SrH2CaO2BrCl (Cm, No. 8)
functional: PBEsol
volume per atom: 18 Å3/atom

C2Si3Ge5 (R3m, No. 160)
functional: r2SCAN
volume per atom: 18 Å3/atom

MoPt2-type Pt2V (Immm, No. 71)
functional: PBEsol
volume per atom: 14 Å3/atom
measured: volume = 14.39 Å³/atom (diffraction)

zinc aluminate spinel (Fd-3m, No. 227), uniaxial strain ε = -1.5% along [111]
functional: optB86b-vdW
volume per atom: 10 Å3/atom
measured: unstrained ZnAl2O4 (Fd-3m): volume = 9.44 Å³/atom (diffraction)

NiPtNb2 (Cmmm, No. 65)
functional: PBEsol
volume per atom: 15 Å3/atom

Pd6TaSb (P4/mmm, No. 123)
functional: r²SCAN+SOC
volume per atom: 16 Å3/atom

In3Sc6PN2 (C2/m, No. 12)
functional: r2SCAN
volume per atom: 19 Å3/atom

SnYLa2 (P4/mmm, No. 123)
functional: HSE12+SOC
volume per atom: 31 Å3/atom

AcLuSe3 (Cmcm)
functional: PBEsol
volume per atom: 27 Å3/atom

Mg2HgO3 (R-3m)
functional: HSE06
volume per atom: 12 Å3/atom

Ga2Te4S (C2/m, No. 12)
functional: r²SCAN+D3(BJ)
volume per atom: 30 Å3/atom

Zn4AgZr (F-43m, No. 216)
functional: LDA
volume per atom: 15 Å3/atom

Li3PTe4 (P-43m, No. 215)
functional: LDA
volume per atom: 35 Å3/atom

Nb2W5 (R-3m)
functional: OFR2
volume per atom: 16 Å3/atom

Pt2ZrS2Se4 (C2/m, No. 12)
functional: rVV10
volume per atom: 23 Å3/atom

Hg5Mg3S6Se2 (P3m1, No. 156)
functional: HISS
volume per atom: 25 Å3/atom

BaLi4As2 (R-3m)
functional: HSE06
volume per atom: 21 Å3/atom

CsRbO6 (Cmmm, No. 65)
functional: HSE03
volume per atom: 21 Å3/atom

SnCa3Sr3S8 (R-3m, No. 166)
functional: PET-OMAD-S (machine-learned potential)
volume per atom: 26 Å3/atom

Pd2B (Pnnm, No. 58)
functional: MACE-MPA-0 (machine-learned potential)
volume per atom: 13 Å3/atom
measured: volume = 12.47 Å³/atom (diffraction)

In2YCsBr6 (R3, No. 146)
functional: HSE06
volume per atom: 43 Å3/atom

SnIrZrLi (F-43m, No. 216)
functional: PBEsol
volume per atom: 16 Å3/atom

CuNiIrBa (R3m, No. 160), under biaxial strain of +0.8% in the (0001) plane
functional: PBEsol
volume per atom: 21 Å3/atom

AlCuNiTi (F-43m, No. 216), at 8 GPa
functional: optB88-vdW
volume per atom: 13 Å3/atom

HfSnO3 (R3m, No. 160)
functional: r2SCAN
volume per atom: 14 Å3/atom

TiNaRb2OF5 (I4mm, No. 107)
functional: SevenNet-l3i5+D3(BJ) (machine-learned potential)
volume per atom: 16 Å3/atom

K3Ag3P2 (R-3m)
functional: PET-MAD-S 1.6 (machine-learned potential)
volume per atom: 27 Å3/atom

Al4As3Sb (Pmm2, No. 25)
functional: r2SCAN
volume per atom: 24 Å3/atom

ZnYSi (I41md, No. 109)
functional: r²SCAN+D3(BJ)-ATM+SOC
volume per atom: 19 Å3/atom

Sc3Rb3Te4Se2 (C2/m, No. 12)
functional: r2SCAN
volume per atom: 32 Å3/atom

CoPt3 (Pm-3m), +3% biaxial strain in the (001) plane
functional: HSE06
volume per atom: 15 Å3/atom
measured: unstrained CoPt3 (Pm-3m): volume = 14.06 Å³/atom (diffraction)

AlRhSr2 (R3m, No. 160)
functional: vdW-DF2
volume per atom: 34 Å3/atom